Relaxed structures from a DFT study of interstitial K in Si2CN4 (Aea2)

They can include metastable forms and reference structures, such as a clean host or a free molecule. Learned potentials proposed many of the starting structures, and made any amorphous part.

A periodic cell (C12KN48Si24, charge -1), relaxed in r2SCAN with forces of up to 0.19 eV/Å left:
85
Lattice="10.9346 0 0 5.4673 -6.963 -7.2743 5.4673 6.963 -7.2743" pbc="T T T"
C 10.916 -0.028 -14.386
C 16.389 0.016 -14.274
N 13.813 -1.225 -11.9
N 19.478 -1.186 -11.903
C 13.676 -0.027 -11.9
C 19.283 0.009 -11.91
N 19.099 1.205 -11.867
N 13.535 1.169 -11.832
Si 13.142 -4.199 -9.707
Si 7.735 -4.084 -9.676
Si 10.439 -2.882 -9.734
Si 15.885 -2.832 -9.689
N 10.948 -1.243 -9.657
C 11.018 -0.04 -9.708
Si 11.492 2.812 -9.748
Si 16.997 2.816 -9.703
Si 14.214 4.086 -9.706
Si 8.792 4.175 -9.713
N 11.068 1.164 -9.577
C 16.429 -0.009 -9.466
N 16.631 1.18 -9.47
N 16.209 -1.195 -9.418
N 17.126 -3.791 -8.961
N 14.371 -3.231 -8.962
N 13.008 3.09 -8.951
N 7.576 3.177 -8.963
N 15.741 3.761 -8.968
N 11.635 -3.825 -8.93
N 8.914 -3.062 -8.926
N 10.302 3.776 -8.948
Si 6.067 -4.198 -7.291
Si 14.248 -2.912 -7.282
Si 7.675 2.759 -7.254
Si 13.148 2.754 -7.269
Si 10.43 4.138 -7.266
Si 15.868 4.136 -7.293
Si 11.443 -4.118 -7.244
Si 8.671 -2.651 -7.209
N 5.847 -5.858 -7.091
K 10.456 0.283 -7.056
N 15.971 5.804 -7.086
N 13.951 -1.252 -7.014
C 13.699 -0.076 -7.037
N 13.363 1.089 -7.013
N 10.844 5.77 -7
N 11 -5.741 -6.936
N 7.935 1.161 -6.918
N 8.214 -1.123 -6.827
N 7.58 -3.857 -6.551
N 12.987 -3.807 -6.524
N 15.72 -3.342 -6.548
N 10.279 -3.043 -6.52
C 7.56 -0.024 -6.474
N 11.627 3.117 -6.51
N 6.194 3.306 -6.539
N 14.368 3.703 -6.533
N 8.928 3.756 -6.528
C 6.315 -0.095 -5.417
N 5.888 -1.298 -5.147
Si 7.714 -4.162 -4.871
Si 5.109 -2.709 -4.948
N 5.824 1.018 -4.909
Si 6.046 2.65 -4.931
Si 8.725 4.105 -4.854
Si 14.265 4.102 -4.86
Si 13.245 -4.113 -4.846
Si 10.451 -2.814 -4.82
Si 11.499 2.849 -4.803
N 10.805 -1.179 -4.428
C 11.002 0.011 -4.396
N 11.172 1.208 -4.436
N 6.21 -3.794 -4.118
N 11.701 -3.78 -4.106
N 8.945 -3.22 -4.1
N 3.52 -3.076 -4.135
N 7.53 3.132 -4.094
N 12.999 3.237 -4.08
N 4.798 3.617 -4.104
N 10.26 3.801 -4.098
N 8.302 -1.267 -2.176
C 8.164 -0.068 -2.193
C 2.847 0.052 -2.19
N 2.707 1.251 -2.196
N 2.98 -1.15 -2.121
N 8.034 1.131 -2.139

A periodic cell (C12KN48Si24, charge -2, atomic moments summing to 0.5 μB), relaxed in r2SCAN with forces of up to 0.20 eV/Å left:
85
Lattice="10.9346 0 0 5.4673 -6.963 -7.2743 5.4673 6.963 -7.2743" pbc="T T T"
C 16.427 0.038 -14.354
C 10.954 0.019 -14.333
C 19.105 -0.012 -12.35
N 19.33 -1.154 -11.803
N 18.933 1.157 -11.836
N 13.358 1.179 -11.698
N 13.602 -1.126 -11.57
N 15.716 -3.05 -11.358
C 13.016 0.002 -11.235
C 11.774 -0.035 -10.156
Si 10.565 -2.674 -9.767
N 11.258 -1.197 -9.827
Si 11.525 2.748 -9.75
Si 7.759 -4.057 -9.693
Si 13.156 -4.142 -9.701
Si 15.891 -2.783 -9.678
N 11.3 1.107 -9.671
Si 16.973 2.853 -9.686
Si 14.219 4.134 -9.696
Si 8.779 4.151 -9.698
K 8.808 0.201 -9.551
C 16.428 0.029 -9.396
N 16.69 1.207 -9.386
N 16.225 -1.156 -9.312
N 8.959 -3.003 -8.958
N 11.643 -3.783 -8.948
N 17.152 -3.736 -8.944
N 14.392 -3.2 -8.938
N 7.546 3.218 -8.91
N 12.997 3.214 -8.923
N 10.258 3.7 -8.929
N 15.738 3.787 -8.938
Si 6.044 -4.119 -7.268
Si 11.474 -4.115 -7.278
Si 14.208 -2.825 -7.276
Si 13.134 2.841 -7.26
Si 10.42 4.174 -7.271
Si 15.876 4.157 -7.262
Si 8.766 -2.774 -7.247
Si 7.712 2.927 -7.208
N 10.881 5.8 -7.16
N 5.648 -5.749 -7.055
N 13.827 -1.189 -7.052
C 13.648 0.003 -7.056
N 11.032 -5.723 -6.98
N 13.476 1.197 -6.993
N 5.334 5.786 -7.037
N 8.348 -1.132 -6.89
C 8.229 0.073 -6.872
N 8.136 1.279 -6.922
N 7.565 -3.79 -6.52
N 12.989 -3.774 -6.529
N 15.736 -3.16 -6.532
N 10.289 -3.104 -6.514
N 6.169 3.203 -6.512
N 11.62 3.202 -6.495
N 14.368 3.79 -6.529
N 8.889 3.948 -6.477
Si 13.16 -4.209 -4.858
Si 4.926 -2.793 -4.853
Si 14.204 4.212 -4.852
Si 7.681 -4.206 -4.803
Si 10.433 -2.797 -4.825
Si 6.021 2.835 -4.833
Si 11.445 2.895 -4.81
Si 8.658 4.365 -4.751
N 5.077 -1.124 -4.657
C 5.413 0.03 -4.655
N 10.784 -1.145 -4.566
C 10.911 0.057 -4.572
N 5.734 1.187 -4.605
N 11.03 1.26 -4.521
N 11.658 -3.756 -4.082
N 6.194 -3.617 -4.098
N 3.429 -3.198 -4.094
N 8.926 -3.183 -4.093
N 7.549 3.136 -4.106
N 12.986 3.209 -4.092
N 4.765 3.741 -4.11
N 8.438 -1.185 -2.187
N 3 -1.144 -2.179
C 8.225 0.001 -2.18
C 2.851 0.059 -2.188
N 8.017 1.186 -2.12
N 2.705 1.262 -2.149

A periodic cell (C12KN48Si24, charge -3), relaxed in r2SCAN with forces of up to 0.28 eV/Å left:
85
Lattice="10.9346 0 0 5.4673 -6.963 -7.2743 5.4673 6.963 -7.2743" pbc="T T T"
C 16.394 -0.043 -14.288
K 10.543 0.185 -12.174
N 13.814 -1.274 -11.896
C 13.649 -0.08 -11.885
N 13.404 1.107 -11.828
N 18.904 1.161 -11.752
N 19.159 -1.13 -11.662
C 18.518 -0.023 -11.311
C 17.252 -0.099 -10.269
N 16.812 -1.3 -10.022
Si 15.997 -2.69 -9.781
Si 16.932 2.638 -9.769
Si 7.654 -4.156 -9.711
Si 10.443 -2.866 -9.65
N 16.758 1.003 -9.744
Si 11.479 2.839 -9.661
Si 8.694 4.101 -9.691
Si 14.251 4.223 -9.669
Si 13.297 -4.273 -9.626
N 11.146 1.175 -9.376
N 10.806 -1.219 -9.28
C 10.979 -0.023 -9.317
N 17.113 -3.752 -8.963
N 14.405 -3.001 -8.992
N 15.697 3.555 -8.956
N 11.681 -3.853 -8.945
N 8.914 -3.25 -8.941
N 7.493 3.137 -8.943
N 12.963 3.265 -8.936
N 10.218 3.754 -8.934
N 16.061 -5.734 -7.373
Si 5.841 -4.265 -7.359
Si 15.818 4.234 -7.359
Si 11.502 -4.183 -7.267
Si 8.663 -2.921 -7.273
Si 14.216 -2.781 -7.29
Si 7.584 2.783 -7.274
Si 13.167 2.889 -7.262
Si 10.369 4.095 -7.252
N 16.09 5.88 -7.315
N 13.551 1.241 -7.078
N 11.146 -5.822 -6.978
N 8.265 -1.276 -7.029
C 8.061 -0.082 -7.042
C 13.699 0.045 -7.03
N 7.862 1.111 -6.995
N 10.675 5.739 -6.99
N 13.83 -1.152 -6.919
N 7.44 -3.929 -6.548
N 12.996 -3.772 -6.515
N 10.204 -3.263 -6.543
N 15.722 -3.135 -6.51
N 11.619 3.157 -6.527
N 6.119 3.278 -6.501
N 8.863 3.679 -6.522
N 14.332 3.864 -6.473
Si 7.636 -4.193 -4.853
Si 10.347 -2.85 -4.871
Si 13.108 -4.216 -4.816
Si 4.919 -2.812 -4.839
Si 11.487 2.78 -4.847
Si 5.957 2.861 -4.834
Si 8.714 4.021 -4.836
Si 14.12 4.297 -4.779
N 10.595 -1.188 -4.748
C 10.894 -0.027 -4.697
C 5.411 0.023 -4.601
N 11.199 1.135 -4.621
N 5.47 1.23 -4.631
N 5.329 -1.184 -4.526
N 6.113 -3.845 -4.089
N 11.606 -3.69 -4.118
N 3.411 -3.193 -4.093
N 8.839 -3.211 -4.104
N 7.5 3.084 -4.063
N 13.009 3.104 -4.12
N 10.211 3.658 -4.122
N 4.787 3.893 -4.074
N 2.888 -1.222 -2.153
C 2.703 -0.03 -2.173
N 8.583 -1.129 -2.109
N 2.531 1.163 -2.14
N 8.346 1.189 -1.958
C 8.926 0.047 -1.629
C 10.152 0.058 -0.523

A periodic cell (C24KN96Si48, charge +1), relaxed in r2SCAN:
169
Lattice="0 -13.9259 0 0 0 -14.5487 10.9346 -6.963 -7.2743" pbc="T T T"
N 10.764 -8.156 -21.568
C 10.834 -6.952 -21.601
N 10.25 -17.084 -21.071
Si 7.669 -18.074 -19.399
Si 10.389 -16.732 -19.389
Si 8.723 -9.783 -19.394
C 10.929 -13.921 -19.158
C 8.2 -6.964 -19.158
N 10.777 -15.115 -19.123
N 8.356 -8.158 -19.132
N 8.05 -5.768 -19.127
N 10.245 -10.13 -18.651
N 8.878 -17.097 -18.648
N 7.507 -10.753 -18.648
Si 8.722 -16.739 -16.972
Si 7.668 -11.105 -16.973
Si 4.932 -9.78 -16.978
Si 10.399 -9.778 -16.972
Si 5.997 -4.149 -16.979
N 8.34 -15.118 -16.7
C 8.189 -13.923 -16.731
N 8.031 -12.729 -16.696
N 5.288 -8.155 -16.7
N 10.772 -8.153 -16.706
C 5.447 -6.96 -16.731
C 10.922 -6.958 -16.731
N 5.603 -5.765 -16.698
N 7.505 -17.71 -16.223
N 10.237 -17.093 -16.226
N 6.15 -10.745 -16.223
N 3.417 -10.157 -16.216
N 8.885 -10.138 -16.223
N 4.771 -3.171 -16.226
Si 4.952 -16.758 -14.55
Si 10.397 -16.737 -14.551
Si 7.673 -18.074 -14.55
Si 0.511 -11.09 -14.55
Si 6.013 -11.085 -14.548
Si 3.257 -9.786 -14.541
Si 8.738 -9.775 -14.547
Si 2.206 -4.136 -14.54
N 5.339 -15.12 -14.306
N 10.769 -15.116 -14.277
K 2.718 -13.953 -14.309
C 5.558 -13.931 -14.325
C 10.925 -13.921 -14.309
N 0.115 -12.727 -14.298
N 5.637 -12.729 -14.283
N 2.86 -8.163 -14.266
N 8.356 -8.155 -14.278
C 2.733 -6.961 -14.296
C 8.201 -6.961 -14.31
N 2.606 -5.758 -14.267
N 8.044 -5.767 -14.279
N 6.149 -17.726 -13.796
N 8.88 -17.096 -13.801
N 2.059 -10.822 -13.796
N 7.519 -10.744 -13.797
N 4.772 -10.153 -13.795
N 10.252 -10.135 -13.801
N 0.691 -3.77 -13.795
N 3.403 -3.097 -13.795
Si 8.731 -16.741 -12.125
Si 2.191 -11.095 -12.086
Si 7.675 -11.106 -12.121
Si 4.94 -9.783 -12.117
Si 10.405 -9.776 -12.126
Si 6.01 -4.156 -12.115
Si 0.524 -4.143 -12.118
Si 3.273 -2.83 -12.082
C 10.933 -20.883 -11.888
N 8.349 -15.12 -11.853
C 8.199 -13.925 -11.885
N 8.043 -12.73 -11.86
N 5.315 -8.162 -11.859
N 10.778 -8.152 -11.852
C 5.47 -6.968 -11.884
N 0.149 -5.763 -11.859
N 5.623 -5.773 -11.85
N 2.9 -15.122 -11.723
C 2.735 -13.926 -11.669
N 2.567 -12.732 -11.746
N 7.521 -17.717 -11.375
N 10.245 -17.1 -11.378
N 6.153 -10.76 -11.377
N 0.671 -10.747 -11.373
N 3.418 -10.131 -11.374
N 8.891 -10.136 -11.374
N 2.045 -3.796 -11.373
N 4.793 -3.179 -11.372
Si 7.678 -18.076 -9.698
Si 4.947 -16.75 -9.69
Si 10.402 -16.739 -9.705
Si 0.518 -11.103 -9.69
Si 5.998 -11.111 -9.698
Si 3.264 -9.778 -9.69
Si 8.729 -9.784 -9.7
Si 2.2 -4.15 -9.69
C 5.477 -13.932 -9.455
C 2.731 -6.964 -9.452
C 8.21 -6.966 -9.458
N 5.322 -15.127 -9.426
N 10.797 -15.122 -9.427
N 0.143 -12.726 -9.428
N 5.625 -12.736 -9.429
N 2.887 -8.158 -9.422
N 8.368 -8.16 -9.421
N 2.575 -5.77 -9.423
N 8.06 -5.771 -9.428
N 6.162 -17.723 -8.952
N 2.042 -10.752 -8.957
N 4.78 -10.143 -8.954
N 10.248 -10.145 -8.95
N 0.683 -3.784 -8.954
N 3.423 -3.175 -8.957
N 8.893 -17.102 -8.949
N 7.513 -10.751 -8.949
Si 8.726 -16.739 -7.275
Si 2.198 -11.11 -7.28
Si 7.659 -11.113 -7.274
Si 4.934 -9.783 -7.278
Si 10.383 -9.801 -7.276
Si 6.003 -4.154 -7.277
Si 0.529 -4.144 -7.279
Si 3.266 -2.818 -7.28
N 2.89 -15.122 -7.004
N 8.352 -15.121 -7.004
C 2.732 -13.927 -7.036
C 8.197 -13.926 -7.035
N 2.573 -12.733 -7.006
N 8.043 -12.732 -7.004
N 5.316 -8.163 -7.004
C 5.472 -6.969 -7.033
N 0.146 -5.764 -7.004
N 5.629 -5.774 -7
N 7.519 -17.718 -6.527
N 0.679 -10.75 -6.538
N 6.146 -10.755 -6.526
N 3.417 -10.141 -6.535
N 8.878 -10.144 -6.523
N 2.046 -3.788 -6.536
N 4.785 -3.177 -6.54
Si 4.944 -16.753 -4.867
Si 0.521 -11.102 -4.865
Si 5.993 -11.114 -4.851
Si 3.265 -9.775 -4.866
Si 2.198 -4.156 -4.867
N 5.304 -15.128 -4.583
C 5.465 -13.933 -4.615
N 0.159 -12.726 -4.579
N 5.619 -12.738 -4.577
N 2.895 -8.158 -4.584
C 2.73 -6.966 -4.618
N 2.564 -5.774 -4.587
N 6.154 -17.715 -4.103
N 2.032 -10.723 -4.12
N 4.771 -10.147 -4.101
N 0.693 -3.779 -4.102
N 3.434 -3.212 -4.123
Si 2.196 -11.079 -2.459
Si 3.268 -2.847 -2.464
C 2.734 -13.924 -2.421
Si 0.533 -4.145 -2.429
N 2.874 -15.118 -2.311
N 2.592 -12.731 -2.284
C 0.019 -6.965 -2.183
N 0.182 -5.77 -2.149
N 0.692 -10.754 -1.677
N 2.046 -3.762 -1.666

A periodic cell (C24KN96Si48, charge -1), relaxed in r2SCAN:
169
Lattice="0 -13.9259 0 0 0 -14.5487 10.9346 -6.963 -7.2743" pbc="T T T"
N 10.707 -8.175 -21.57
C 10.824 -6.975 -21.583
N 10.272 -17.114 -21.098
Si 7.649 -18.084 -19.398
Si 10.403 -16.765 -19.416
Si 8.656 -9.84 -19.383
N 10.784 -15.139 -19.151
C 8.145 -7.001 -19.15
N 8.303 -8.199 -19.119
N 7.995 -5.803 -19.128
N 8.903 -17.142 -18.661
N 7.462 -10.841 -18.651
N 10.209 -10.172 -18.657
Si 8.732 -16.757 -16.989
Si 7.622 -11.145 -16.975
Si 10.37 -9.802 -16.983
Si 4.92 -9.744 -16.988
Si 5.993 -4.118 -16.992
C 10.912 -6.976 -16.756
N 8.377 -15.132 -16.733
C 8.175 -13.944 -16.72
N 10.74 -8.169 -16.732
C 5.473 -6.941 -16.732
N 5.638 -5.747 -16.74
N 7.991 -12.757 -16.621
N 5.316 -8.133 -16.648
N 7.517 -17.71 -16.223
N 10.246 -17.116 -16.23
N 6.13 -10.725 -16.217
N 8.862 -10.17 -16.234
N 3.401 -10.08 -16.228
N 4.777 -3.188 -16.209
Si 7.671 -18.08 -14.553
Si 4.956 -16.755 -14.557
Si 10.4 -16.755 -14.553
K 2.708 -13.903 -14.629
Si 0.542 -11.126 -14.585
Si 5.977 -11.08 -14.555
Si 8.715 -9.8 -14.561
Si 3.246 -9.75 -14.565
Si 2.212 -4.088 -14.583
N 5.37 -15.123 -14.26
N 10.759 -15.125 -14.29
C 5.541 -13.928 -14.302
C 10.917 -13.93 -14.326
N 0.126 -12.752 -14.262
N 5.6 -12.722 -14.273
N 8.343 -8.171 -14.306
C 8.192 -6.976 -14.326
C 2.727 -6.927 -14.318
N 8.041 -5.78 -14.285
N 2.614 -5.723 -14.335
N 2.84 -8.129 -14.232
N 6.157 -17.725 -13.788
N 8.887 -17.115 -13.795
N 2.062 -10.796 -13.811
N 7.493 -10.751 -13.796
N 4.756 -10.127 -13.793
N 10.226 -10.15 -13.799
N 0.688 -3.774 -13.802
N 3.415 -3.106 -13.793
Si 8.748 -16.762 -12.115
Si 2.204 -11.093 -12.116
Si 7.646 -11.125 -12.125
Si 4.931 -9.783 -12.118
Si 10.374 -9.786 -12.12
Si 0.517 -4.15 -12.128
Si 6.012 -4.154 -12.113
Si 3.274 -2.832 -12.097
C 8.189 -13.947 -11.887
N 8.001 -12.756 -11.873
N 10.69 -8.15 -11.871
C 0.006 -6.981 -11.91
C 5.474 -6.97 -11.873
C 10.913 -6.965 -11.893
N 0.173 -5.787 -11.886
N 2.906 -15.12 -11.79
N 8.37 -15.137 -11.845
C 2.751 -13.924 -11.783
N 2.595 -12.729 -11.834
N 5.317 -8.165 -11.841
N 5.63 -5.776 -11.843
N 7.526 -17.726 -11.365
N 10.263 -17.121 -11.381
N 0.689 -10.759 -11.38
N 6.135 -10.765 -11.369
N 8.863 -10.172 -11.366
N 3.416 -10.132 -11.367
N 2.035 -3.784 -11.373
N 4.787 -3.191 -11.362
Si 7.692 -18.092 -9.689
Si 4.947 -16.77 -9.678
Si 10.476 -16.793 -9.704
Si 0.53 -11.118 -9.7
Si 5.977 -11.122 -9.69
Si 3.263 -9.784 -9.682
Si 8.707 -9.827 -9.687
Si 2.193 -4.144 -9.691
C 5.45 -13.943 -9.463
N 0.153 -12.746 -9.455
C 2.714 -6.968 -9.459
C 8.197 -6.998 -9.46
N 10.851 -15.153 -9.428
N 5.306 -15.139 -9.436
N 5.588 -12.746 -9.448
N 2.874 -8.162 -9.424
N 8.354 -8.193 -9.423
N 2.551 -5.774 -9.44
N 8.041 -5.802 -9.437
N 8.94 -17.144 -8.958
N 2.045 -10.763 -8.955
N 0.674 -3.781 -8.955
N 6.178 -17.723 -8.937
N 7.484 -10.779 -8.929
N 10.217 -10.197 -8.938
N 4.774 -10.148 -8.938
N 3.426 -3.198 -8.943
Si 8.743 -16.777 -7.288
Si 2.206 -11.114 -7.272
Si 10.352 -9.828 -7.267
Si 0.518 -4.143 -7.276
Si 3.273 -2.821 -7.26
Si 7.612 -11.161 -7.243
Si 4.949 -9.813 -7.244
Si 5.988 -4.141 -7.247
N 8.362 -15.161 -7.025
N 2.841 -15.129 -7.05
C 8.198 -13.967 -7.047
C 2.722 -13.931 -7.048
N 8.063 -12.772 -7.032
N 2.579 -12.735 -7.011
N 5.365 -8.18 -7.014
C 5.478 -6.978 -7.033
N 0.136 -5.772 -7.032
N 5.594 -5.775 -7.003
N 7.533 -17.752 -6.535
N 6.098 -10.854 -6.489
N 0.68 -10.762 -6.543
N 8.845 -10.182 -6.515
N 3.409 -10.126 -6.541
N 2.032 -3.787 -6.536
N 4.796 -3.13 -6.518
Si 0.555 -11.113 -4.86
Si 3.266 -9.763 -4.861
Si 2.179 -4.156 -4.856
Si 4.916 -16.618 -4.813
Si 5.869 -11.274 -4.772
N 0.179 -12.741 -4.591
N 2.82 -8.162 -4.621
C 2.635 -6.977 -4.649
N 2.423 -5.795 -4.62
N 5.136 -15.041 -4.442
N 5.327 -12.734 -4.319
N 6.162 -17.652 -4.106
N 2.045 -10.724 -4.135
N 4.789 -10.028 -4.123
N 0.662 -3.772 -4.101
N 3.427 -3.29 -4.122
C 4.767 -13.871 -3.987
C 3.536 -13.851 -2.889
N 3.062 -12.693 -2.467
Si 2.35 -11.221 -2.5
Si 3.307 -2.701 -2.509
N 3.075 -14.988 -2.392
Si 0.557 -4.133 -2.424
C 0.09 -6.992 -2.183
N 0.27 -5.795 -2.152
N 0.756 -10.853 -1.717
N 2.046 -3.653 -1.684

A periodic cell (C24KN96Si48, charge -3), relaxed in r2SCAN with forces of up to 0.11 eV/Å left:
169
Lattice="0 -13.9259 0 0 0 -14.5487 10.9346 -6.963 -7.2743" pbc="T T T"
C 10.899 -20.84 -21.642
N 10.704 -8.104 -21.64
N 10.196 -17.096 -21.075
Si 7.689 -18.04 -19.366
Si 10.33 -16.68 -19.403
C 10.905 -13.832 -19.414
Si 8.748 -9.792 -19.381
N 10.704 -15.02 -19.334
N 8.342 -8.151 -19.157
C 8.233 -6.947 -19.166
N 8.129 -5.743 -19.127
N 10.29 -10.102 -18.665
N 8.836 -16.995 -18.602
N 7.548 -10.785 -18.639
Si 4.938 -9.784 -16.971
Si 10.481 -9.811 -16.972
Si 6.003 -4.156 -16.975
Si 8.619 -16.592 -16.87
Si 7.685 -11.214 -16.928
N 5.173 -8.136 -16.756
C 5.394 -6.956 -16.781
N 5.59 -5.772 -16.766
N 10.881 -8.156 -16.698
N 7.979 -12.792 -16.567
N 8.241 -15.067 -16.442
N 8.958 -10.192 -16.25
N 7.519 -17.806 -16.226
N 10.217 -17.01 -16.198
N 6.189 -10.648 -16.241
N 3.417 -10.154 -16.221
N 4.789 -3.206 -16.246
C 7.606 -13.959 -16.095
C 6.34 -14.018 -15.01
N 5.938 -15.219 -14.667
Si 5.128 -16.636 -14.586
N 5.824 -12.892 -14.554
Si 6.034 -11.249 -14.608
Si 0.516 -11.053 -14.554
Si 8.757 -9.85 -14.577
Si 2.311 -4.058 -14.557
Si 7.612 -18.154 -14.535
Si 10.328 -16.757 -14.5
Si 3.317 -9.775 -14.533
N 0.145 -12.687 -14.322
N 8.435 -8.217 -14.314
N 2.97 -8.11 -14.32
C 8.231 -7.03 -14.322
C 2.827 -6.908 -14.324
N 8.065 -5.839 -14.283
N 2.659 -5.708 -14.292
N 10.66 -15.128 -14.074
C 10.918 -13.95 -14.103
N 3.51 -3.026 -13.858
N 8.839 -17.189 -13.774
N 7.545 -10.786 -13.814
N 2.015 -10.674 -13.803
N 4.814 -10.213 -13.804
N 10.294 -10.204 -13.836
N 6.103 -3.934 -13.772
N 0.759 -3.681 -13.849
Si 7.658 -11.159 -12.156
Si 10.42 -9.836 -12.16
Si 0.6 -4.036 -12.181
Si 3.348 -2.727 -12.17
Si 8.629 -16.843 -12.109
Si 2.139 -11.087 -12.132
Si 4.928 -9.725 -12.117
Si 5.866 -4.36 -12.077
N 0.198 -5.69 -12.039
C 8.119 -14.011 -11.88
C 2.633 -13.89 -11.919
N 2.23 -12.755 -11.93
N 8.023 -12.806 -11.87
N 10.769 -8.192 -11.913
N 8.24 -15.213 -11.81
N 2.985 -15.037 -11.837
N 5.101 -8.137 -11.708
N 5.301 -5.817 -11.597
N 7.463 -17.877 -11.374
N 10.195 -17.156 -11.387
N 6.182 -10.722 -11.384
N 0.638 -10.627 -11.364
N 3.439 -10.312 -11.389
N 8.924 -10.228 -11.401
N 2.086 -3.672 -11.44
N 4.833 -3.088 -11.395
C 4.742 -6.956 -11.263
C 3.479 -6.917 -10.178
Si 3.298 -9.683 -9.787
N 2.945 -5.762 -9.838
Si 2.372 -4.233 -9.811
Si 7.623 -18.15 -9.698
Si 10.351 -16.758 -9.726
Si 4.958 -16.727 -9.717
Si 6 -11.088 -9.724
Si 0.494 -11.029 -9.691
Si 8.75 -9.828 -9.742
N 2.99 -8.05 -9.689
N 10.68 -15.113 -9.491
C 0.042 -13.908 -9.465
C 5.502 -13.921 -9.452
C 10.921 -13.932 -9.495
N 0.141 -12.698 -9.455
N 5.655 -12.727 -9.474
N 8.413 -8.192 -9.519
K 0.39 -7.127 -9.48
C 8.187 -7.012 -9.452
N 5.356 -15.115 -9.352
N 7.984 -5.831 -9.304
N 8.857 -17.159 -8.969
N 7.525 -10.75 -8.95
N 2.021 -10.624 -8.971
N 10.263 -10.164 -8.973
N 0.769 -3.911 -9.009
N 3.436 -3.135 -8.964
N 6.143 -17.721 -8.933
N 4.774 -10.164 -8.946
Si 8.692 -16.763 -7.303
Si 2.186 -11.054 -7.323
Si 7.68 -11.098 -7.274
Si 4.931 -9.786 -7.29
Si 10.418 -9.755 -7.308
Si 0.599 -4.184 -7.309
Si 5.984 -4.143 -7.264
Si 3.282 -2.787 -7.302
N 8.301 -15.129 -7.095
C 2.73 -13.894 -7.088
C 8.169 -13.931 -7.08
N 2.56 -12.701 -7.126
N 2.896 -15.087 -6.991
N 8.039 -12.734 -7.012
N 5.309 -8.157 -7.009
C 5.444 -6.959 -7.03
N 5.587 -5.762 -6.972
N 0.285 -5.821 -6.928
N 7.502 -17.719 -6.51
N 0.672 -10.739 -6.531
N 6.169 -10.729 -6.519
N 8.921 -10.153 -6.523
N 3.416 -10.14 -6.524
N 2.085 -3.775 -6.542
N 4.787 -3.145 -6.528
Si 4.96 -16.736 -4.851
Si 0.516 -11.121 -4.858
Si 3.264 -9.789 -4.85
Si 2.241 -4.129 -4.865
Si 6.025 -11.097 -4.836
C 0.011 -0.036 -4.659
N 5.355 -15.117 -4.58
C 5.489 -13.919 -4.616
N 0.197 -12.769 -4.623
N 5.605 -12.72 -4.61
N 2.877 -8.156 -4.602
C 2.764 -6.956 -4.634
N 2.643 -5.756 -4.611
N 6.152 -17.732 -4.112
N 2.027 -10.739 -4.101
N 4.78 -10.14 -4.109
N 0.722 -3.801 -4.113
N 3.437 -3.148 -4.115
Si 2.184 -11.089 -2.417
Si 0.574 -4.15 -2.43
Si 3.31 -2.805 -2.428
N 2.932 -15.098 -2.192
C 2.727 -13.911 -2.198
N 2.492 -12.729 -2.165
N 0.224 -5.787 -2.17
N 0.666 -10.699 -1.683
N 2.079 -3.763 -1.695
